First-principles data

crystal	space group	system	theory	remark	result	experimental value
tetragonal Al3AsN2	No. 119	(001) biaxial strain, ε = -1.5%	HSE06	-	calculated E_gap 0.00 eV	-
hexagonal Al3Hf3Ni2Rh	No. 189	-	MACE-MPA-0 (machine-learned potential)	-	lowest zone-center optical phonon frequency (negative if imaginary) 87.15 cm-1	-
monoclinic Au5Co	No. 12	-	EAM (force field)	-	isotropic shear modulus μ (Hill approximation) 33.87 GPa; E_Hill 95.39 GPa; Poisson's ratio ν_H in the Hill approximation 0.408; longitudinal wave speed c_L in a polycrystal 3.481 km s⁻¹; aggregate shear-wave velocity V_S 1.370 km s⁻¹; θ_D^el 183.4 K	-
triclinic AlAu2GaSSe3	No. 1	-	PET-MAD-S 1.6 (machine-learned potential)	-	lowest zone-center optical phonon frequency (negative if imaginary) 44.73 cm-1	-
monoclinic C2H6N4Se2	No. 14	(001) biaxial strain, ε = +1%	rVV10	-	cell volume per atom 11.5 Å³ per atom	-
monoclinic BaMg3O6Sr2	No. 5	[100], [010] shear strain component = +1.5%	HSE06	-	⟨d_NN⟩ 2.089 Å; shortest Sr nearest-neighbour distance 2.498 Å; longest center-to-vertex distance in the Sr coordination polyhedron 2.538 Å	-
monoclinic Al8As4GaInSb6	No. 6	-	TPSS	-	optical absorption threshold at 10 per micron 2.119 eV; reflectivity at 589 nm 37.77 %; optical constant n at 589 nm 4.137; imaginary part of the refractive index at 589 nm 0.452; optical constant n at 193 nm 0.917; imaginary part of the refractive index at 193 nm 2.323	-
trigonal Pt2S3Se3Sn	No. 156	-	v2-sregTM	-	average electron effective mass 0.53 mₑ	-
rhombohedral V5W2	No. 166	-	r2SCAN	-	cell volume per atom 14.0 Å³ per atom	-
MnP-type SV	-	-	SevenNet-0 (machine-learned potential)	-	cell volume per atom 13.5 Å³ per atom	volume 14.11 Å³/atom (diffraction)
monoclinic Br6C6	No. 14	-	LDA	doubtful: it includes the strain energy of another functional's geometry	enthalpy of formation 0.06 eV atom⁻¹	-
orthorhombic Hg3Te4Zn	No. 38	-	HSE06	-	calculated E_gap 0.37 eV	-
tetragonal Co2Fe9Pd	No. 123	-	HSEsol	-	DOS within ~0.4 eV of E_F 0.319 states/eV per atom; spin polarisation near the Fermi level -33.37 %; maximum spin magnetic moment on a single atom 3.164 μB	-
hexagonal NiPW	No. 189	ε_[0001] = -3.6%, uniaxial	PBEsol	-	DOS within ~0.2 eV of E_F 0.682 states/eV per atom; strain energy per atom 9.903 meV/atom; uniaxial stress (+ tensile, − compressive) -6.331 GPa	-
stannite CoCu2GeSe4	-	-	HSE06	not the ground state	magnetization M 0.37 μ_B/atom	-
Mn3Sn	Pm-3n	-	BEEF-vdW	not the ground state	enthalpy of formation 0.20 eV atom⁻¹	-
monoclinic AsAuCuK4P	No. 8	pressure: 3 GPa	PET-OMat-S (machine-learned potential)	-	cell volume per atom 25.6 Å³ per atom	-
monoclinic HgPb2S5Sn2	No. 8	(001) biaxial strain, ε = +0.5%	HSE06	doubtful	direction-averaged hole mass m_h (harmonic mean) 0.366 mₑ	-
RbFeCl3	Pm-3m	-0.75% uniaxial strain along [001]	r2SCAN	doubtful: the cell isn't fully relaxed	DOS within ~0.4 eV of E_F 0.339 states/eV per atom; maximum spin magnetic moment on a single atom 3.519 μB; strain energy per atom -40.38 meV/atom; uniaxial stress (+ tensile, − compressive) -0.345 GPa	unstrained RbFeCl3 (P63/mmc): ordered moment 2 μB (for Fe, 1.6 K, neutron powder diffraction)
MnPt4Ni3	I4/mmm	-	PET-OMat-S (machine-learned potential)	-	lowest zone-center optical phonon frequency (negative if imaginary) 76.30 cm-1	-
trigonal Al3As3BSb	No. 156	-	PBEsol	-	C33 173.9 GPa; C44 29.76 GPa; Poisson's ratio ν_H in the Hill approximation 0.290; Vickers hardness H_V from an empirical formula 5.235 GPa; longitudinal wave speed c_L in a polycrystal 5.330 km s⁻¹; aggregate shear-wave velocity V_S 2.900 km s⁻¹	-
monoclinic Cu4NiSn	No. 5	-	HSE06	-	B_0 127 GPa	-
triclinic AlCu2InS2Se2	No. 1	-	HSE06	-	cell volume per atom 21.6 Å³ per atom	-
monoclinic C6Ga5Tl3	No. 6	-	PET-MAD-S 1.6 (machine-learned potential)	-	enthalpy of formation 0.96 eV atom⁻¹	-
monoclinic NO2	No. 14	-	rev-vdW-DF2	doubtful	direction-averaged hole mass m_h (harmonic mean) 1.303 mₑ	-
monoclinic CaNb2Se6	No. 12	-	LDA	doubtful: the gap is so narrow that the bands may be inverted	direction-averaged hole mass m_h (harmonic mean) 0.253 mₑ	-
hexagonal AlC2Nb4Ru	No. 187	-	PBEsol	-	DOS within ~0.2 eV of E_F 0.478 states/eV per atom	-
monoclinic B2CaSe6Sr2	No. 12	-	N12	-	cell volume per atom 25.5 Å³ per atom	-
tetragonal Ba2O7Sn2Sr	No. 139	pressure: 5 GPa	r2SCAN	-	lattice constant a 4.071 Å; c lattice constant 21.17 Å; calculated density 6.736 g/cc; ⟨d_NN⟩ 2.193 Å; shortest O nearest-neighbour distance 2.017 Å; longest center-to-vertex distance in the O coordination polyhedron 2.061 Å	-
rhombohedral Cd2Te7Zn5	No. 160	(0001) biaxial strain, ε = +0.5%	r2SCAN	-	ε_⊥ (normal to the (0001) plane) -0.307 %	-
triclinic CoNiSe8V4	No. 2	pressure: 10 GPa	r2SCAN	-	DOS within ~0.4 eV of E_F 0.620 states/eV per atom	-
AgAlSTe	I212121	-	HSE06	doubtful: it includes the strain energy of another functional's geometry	enthalpy of formation -0.65 eV atom⁻¹	-